Calculated properties

C11H15Cl2NO6 in P-1 by r2SCAN+rVV10 -> hull distance 274 meV per atom, E_coh 4.54 eV/atom, ρ_calc 1.68 g/cm³
K4P2S8Sr in Ibam by HSE06 -> calculated direct band gap 4.09 eV, calculated band gap with SOC 4.04 eV
GdK3Nb2O8 in P-3m1 by r²SCAN -> distance between the nearest niobium and oxygen atoms 1.79 Å, distance between the nearest gadolinium and oxygen atoms 2.29 Å, distance between the nearest potassium and oxygen atoms 2.48 Å
BiMg4Ni in Immm by r²SCAN -> average QTAIM atomic volume of Mg 8.9 Å3, average QTAIM atomic volume of Ni 37.3 Å3, average QTAIM atomic volume of Bi 56.6 Å3
AlCuMgPd in F-43m by r²SCAN (remark: metallic, and in good metals electrons carry most of the heat) -> B/G ratio 2.39, speed of sound (longitudinal) 5.44 km/s, shear-wave speed cs 2.82 km/s, Debye velocity 3.16 km/s, Debye temperature 386 K, minimal lattice thermal conductivity (k_min) 1.0 W/m·K
CuNa4O6Te in C2/c by r²SCAN -> electron effective mass at 9° from the normal to the ab plane 3.9 m₀, electron effective mass me* at 9° from a 9.2 m₀
As4NiRu3 in Pm by r²SCAN -> reflectance at a wavelength of 450 nm 48 %, reflectance at a wavelength of 550 nm 48 %, reflectance at a wavelength of 633 nm 49 %, reflectance at a wavelength of 650 nm 49 %
LaMnO4Sr in I4mm by HSE06 -> max abs(m) in Mn atomic spheres 3.32 μ_B [measured: LaMnO4Sr (alloy, I4/mmm): ordered moment = 3.3 μB (for Mn, powder neutron diffraction)]
C8H4Cu3N7 in C2/c by r2SCAN+rVV10 -> shear modulus G 20.6 GPa, elastic modulus (E) 54.8 GPa, Poisson ratio (ν) 0.33, ρ_calc 2.71 g/cm³, bulk modulus (K) 38.5 GPa, universal elastic anisotropy (AU) 5.1
Cd(OH)2 in Cm by r2SCAN shifted to the HSE06 gap -> RI (long-wavelength limit) 1.74, high-frequency dielectric constant 3.03, RI at 589 nm 1.77, birefringence Δn at long wavelengths 0.011, Δn at 589 nm 0.013, Abbe coefficient 35 [measured: Cd(OH)2 (P-3m1): refractive index = 1.7 (at 589 nm, least principal value)]
PdPtSr6 in Amm2 by r2SCAN+rVV10 -> unscreened Drude plasma frequency ħω_p 2.00 eV, minimum principal-axis bare plasma energy ħω_p,min 1.59 eV, lowest bulk plasmon energy 5.91 eV, −ε1/ε2 at 633 nm 0.87, solar-weighted absorptance of an optically thick sample 40 %, daylight transmission at 10 nm thickness 52 %
AsBiTe3 in P2_1/m by r2SCAN+rVV10 shifted to the HSE06 gap -> refractive index at 589 nm for light polarized along b 4.73, RI at 589 nm (almost normal to the bc plane) 5.45, principal index of refraction at λ = 589 nm with vibration direction 4° from c 6.23
Bi2Cl12Cs4Cu in C2/m by r2SCAN+rVV10 -> electron effective mass m* 4.10 m₀
BaLaPd2Zn2 in P-3m1 by r²SCAN (remark: metallic, and in good metals electrons carry most of the heat) -> B/G ratio 5.27, speed of sound (longitudinal) 3.21 km/s, shear-wave speed cs 1.25 km/s, Debye velocity 1.41 km/s, Debye temperature 145 K, minimal lattice thermal conductivity (k_min) 0.37 W/m·K
BaGaSb3 in Cc by r2SCAN+rVV10 -> V/N 34.0 Å^3/atom
Ge2Na4Se5 in P-1 by r2SCAN+rVV10 -> distance between the nearest germanium and selenium atoms 2.32 Å, distance between the nearest sodium and selenium atoms 2.92 Å
C17H16N2 in P-1 by r2SCAN+rVV10 -> distance between the nearest carbon and hydrogen atoms 1.08 Å, distance between the nearest carbon and nitrogen atoms 1.28 Å, nearest-neighbour C–C distance 1.39 Å
B7Fe3O14 in Cc by r2SCAN+U -> Fe 3d orbital occupancy per atom 6.0, VBM-referenced center of mass of the occupied Fe 3d partial DOS -4.34 eV, B 2p orbital occupancy per atom 1.1, VBM-referenced center of mass of the occupied B 2p partial DOS -7.27 eV, O 2p orbital occupancy per atom 5.0, VBM-referenced center of mass of the occupied O 2p partial DOS -4.95 eV
AsBr6Fr2Na in Fm-3m by r2SCAN+rVV10 -> electron effective mass m* 0.44 m₀
Ba3I8Sn in C222, 119Sn Mössbauer spectrum by r2SCAN+rVV10 -> Sn isomer shift δ (vs. CaSnO3 or SnO2) 4.05 mm/s, quadrupole splitting (QS) at the Sn site 0.06 mm/s, Vzz at the Sn nucleus -0.73 ×10²¹ V/m², asymmetry parameter of the electric field gradient at Sn 0.05
Cs2BiCu3F12 in R-3m by HSE06 -> calculated bandgap 0.00 eV
Ge2LaNi4 in I4/mcm by r²SCAN -> reflectance at a wavelength of 450 nm 44 %, reflectance at a wavelength of 550 nm 45 %, reflectance at a wavelength of 633 nm 52 %, reflectance at a wavelength of 650 nm 53 %
HfInZn in P-6m2 by r²SCAN -> colour parameter L* 74, redness (a*) 1, CIELAB b* (+ yellow, − blue) 2, colour coordinate C* (CIELAB) 2
GaLi2O4Tl in I-42m by r²SCAN -> Vzz at the Li nucleus 0.08 ×10²¹ V/m², asymmetry parameter of the electric field gradient at Li 0.00, magnitude of the Li quadrupole coupling constant 0.077 MHz, highest nuclear quadrupole resonance frequency of lithium 0.039 MHz, Vzz at the Tl nucleus 18.9 ×10²¹ V/m², asymmetry parameter of the electric field gradient at Tl 0.00
CrO8Pa2Sr in Cmmm by r²SCAN -> formation energy from the elements -3.21 eV/atom
Au3PdZn8 in P1 by r²SCAN -> density of states at the Fermi level 0.25 per eV per atom
Al3IrSn2Y3 in P-62m by r²SCAN -> interband ε2 at 3 eV 18, interband ε2 at 5 eV 8.5
C17H15NO2S in P-1 by r2SCAN+rVV10 -> C 2p orbital occupancy per atom 2.8, VBM-referenced center of mass of the occupied C 2p partial DOS -5.16 eV, H 1s orbital occupancy per atom 0.7, VBM-referenced center of mass of the occupied H 1s partial DOS -6.02 eV, O 2p orbital occupancy per atom 4.4, VBM-referenced center of mass of the occupied O 2p partial DOS -4.17 eV
CrRh3 in P6_3/mmc by r²SCAN -> formation energy from the elements -0.13 eV/atom
Yb2TeO6 in P321 by HSE06 -> calculated direct band gap 4.66 eV
Ga4MnO8 in C2/m by r2SCAN+U -> average QTAIM atomic volume of Mn 6.8 Å3, average QTAIM atomic volume of Ga 7.7 Å3, average QTAIM atomic volume of O 12.9 Å3
AlCu3Se4 in I-42m by r²SCAN -> interband ε2 at 3 eV 0.02, interband ε2 at 5 eV 9.5